DFT results

KAs₄O₆Br (P6/mmm)
functional: PBEsol
theoretical band gap: 2.97 eV

Mo₃Al (Immm)
functional: r2SCAN
theoretical band gap: 0.00 eV
expt.: Mo3Al (Pm-3n): band gap = 0 eV (a metal, no gap)

iridium disulphide (IrS₂) (P4₂/mnm)
functional: PBE
theoretical band gap: 0.00 eV
expt.: IrS2 (Pnma): optical gap = 0.9 eV (300 K, direct)

tetragonal lead titanium oxide
functional: HSEsol
theoretical band gap: 2.87 eV

Mg₂TeSe (Cm)
functional: HSE06@PBE
theoretical band gap: 2.87 eV

AlBN₂ (R3m)
functional: r2SCAN+rVV10
theoretical band gap: 3.65 eV

GaBPSb (P3m1), -4.5% uniaxial strain along [0001]
functional: AM05
theoretical band gap: 0.55 eV

defect chalcopyrite zinc gallium telluride (I4̄)
functional: LDA
theoretical band gap: 0.84 eV
expt.: band gap = 1.35 eV (defect chalcopyrite, 298 K)

B1 sodium bromide
functional: GW (G0W0 from PBE)
theoretical band gap: 6.76 eV
expt.: band gap = 7.5 eV (rock-salt, approximate)

CsI (Fm-3m)
functional: PBEsol
theoretical band gap: 3.89 eV
expt.: CsI (B2 (CsCl-type), Pm-3m): band gap = 6.3 eV

ZrSiO4 (I41/amd)
functional: HSE06@PBE
theoretical band gap: 6.89 eV
expt.: band gap = 6.5 eV (body-centred tetragonal, approximate)

B₂NP (P3m1)
functional: PBEsol
remark: doubtful: the gap is so narrow that the bands may be crossed or inverted
theoretical band gap: 0.10 eV

c-boron monophosphide
functional: HSE06@PBE
theoretical band gap: 1.96 eV
expt.: band gap = 2.0 eV (298 K)

fluorite-type mercury difluoride
functional: HSEsol
theoretical band gap: 2.74 eV

antifluorite dimagnesium germanide
functional: revPBE
theoretical band gap: 0.52 eV
expt.: band gap = 0.74 eV (extrapolated to 0 K)

GeC (R-3m), +2.4% biaxial strain in the (0001) plane, other dimensions held
functional: HSE06@PBE
theoretical band gap: 1.38 eV

rock-salt HfN (Fm-3m), +1.6% uniaxial strain along [110]
functional: r2SCAN
theoretical band gap: 0.00 eV
expt.: unstrained HfN (Fm-3m): band gap = 0 eV (a metal, no gap)

GaAl2As3 (I-4m2)
functional: LDA
theoretical band gap: 1.25 eV

Cu₂CdGeTe₄ (I4̄2m), at the lattice parameters of Cu₂CdSnTe₄
functional: r2SCAN
theoretical band gap: 0.00 eV

MgZn₂S₃ (I4̄m2)
functional: PBEsol
theoretical band gap: 2.39 eV

AlBAs₂ (P4̄m2), biaxially strained by +2% in the (001) plane
functional: r2SCAN
theoretical band gap: 0.95 eV

Li₂CuSb (F4̄3m), +2% [111] uniaxial strain
functional: GW (G0W0 from PBE)
theoretical band gap: 0.65 eV

AgPt (P3̄m1)
functional: PBE
theoretical band gap: 0.00 eV

YScInN₃ (P3m1)
functional: GW (G0W0 from PBE)
theoretical band gap: 1.96 eV

barium monosulfide (BaS) (Fm3̄m), at the lattice parameters of PbS
functional: GW (G0W0 from PBE)
theoretical band gap: 2.70 eV
expt.: unstrained BaS (rock salt, Fm-3m): band gap = 3.8 eV (indirect)

ScAlN₂ (P4̄m2)
functional: GW (G0W0 from PBE)
theoretical band gap: 3.16 eV

LiAgIn₂Te₄ (I4̄)
functional: vdW-DF-C09
theoretical band gap: 0.81 eV

SrHg (Pm-3m)
functional: PBEsol
theoretical band gap: 0.00 eV

MgHgS₂ (P4̄m2), biaxially strained by -2% in the (001) plane
functional: HSE06
theoretical band gap: 2.09 eV

BaSrMo₂O₈ (I4̄)
functional: HSE06@PBE
theoretical band gap: 5.68 eV
expt.: BaSrMo2O8 (alloy, I41/a): band gap = 4.71 eV (nanostructure, UV-visible absorption)

AlB2P2As (I-4m2)
functional: GW (G0W0 from PBE)
theoretical band gap: 1.20 eV

GaAl₂P₃ (I4̄m2)
functional: GW (G0W0 from PBE)
theoretical band gap: 2.24 eV